crystal & space group & expt. & functional & result \\
\hline
W$_{2}$AgCuAl$_{8}$ intermetallic & P312 & - & r2SCAN & electrical resistivity at 300 K 128.0 μΩ-cm \\
Br$_{2}$GdI & Cmcm & - & HSE06 & calculated bandgap 3.11 eV \\
β-GaS & P63/mmc & volume = 21.57 Å³/atom (diffraction) & LDA & mean atomic volume 20.7 A^3/atom \\
Rb2TeF4Br2 & I4/mmm & - & SevenNet-0 (machine-learned potential) & mean atomic volume 28.3 A^3/atom \\